Calculated properties

1. O2Si [Pccn, orthorhombic], -0.8% biaxial strain in the (100) plane: RPBE theoretical E_g^dir 5.895 eV; vs experiment: unstrained O2Si (P42/mnm): optical gap 8.75 eV (single crystal, 290 K, optical absorption threshold)
2. Mg5O7Sn2 [C2/m, monoclinic]: HSE03 theoretical E_g^dir 1.823 eV
3. GeSi7 [Pm, monoclinic]: HSE06 theoretical E_g^dir 1.000 eV
4. Bi3SbS2Te4 [Cm], +3.38% shear strain between [100] and [010]: RPBE (remark: doubtful: the gap is so narrow that the bands may be crossed or inverted) theoretical E_g^dir 0.076 eV
5. BiIMn2 [P3m1, trigonal]: PBE theoretical E_g^dir 0.476 eV
6. AlAs2Ga2Sb [Cm, monoclinic], +2% biaxial strain in the (001) plane, other dimensions held: HSE06@PBE theoretical E_g^dir 0.997 eV
7. hexagonal delafossite CuO2Sc, -3% biaxial strain in the (0001) plane: GLLB-SC theoretical E_g^dir 4.672 eV; vs experiment: unstrained CuO2Sc (3-layer polytype, R-3m): optical gap 3.88 eV (powder, UV-vis absorption spectra)
8. AgNO2 [Imm2, orthorhombic]: r2SCAN theoretical E_g^dir 1.856 eV
9. GeO3Ti [Amm2, orthorhombic]: r²SCANh theoretical E_g^dir 3.355 eV
10. GeO4Sn [I4_1md, tetragonal]: PBEsol theoretical E_g^dir 1.036 eV
11. NbO10Ta3 [Pmm2, orthorhombic], +4.5% uniaxial strain along [001]: SCAN theoretical E_g^dir 3.011 eV
12. GaO6Sc3 [R3, rhombohedral], -2% biaxial strain in the (0001) plane: PBEsol theoretical E_g^dir 4.515 eV
13. WZ AsIn, on the lattice of InP: PW91 (remark: doubtful: the gap is so narrow that the bands may be crossed or inverted) theoretical E_g^dir 0.038 eV; vs experiment: AsIn (wurtzite, P63mc): band gap 0.44 eV (nanostructure, 300 K, polarized photocurrent spectroscopy)
14. HgMg3Te4 [P-43m, cubic], at 2 GPa: PBEsol theoretical E_g^dir 1.252 eV
15. GeSiN2O [Cm]: GW (G₀W₀@PBEsol) theoretical E_g^dir 6.043 eV
16. AlAs3Ga2 [Imm2, orthorhombic]: HSE06@PBE theoretical E_g^dir 1.366 eV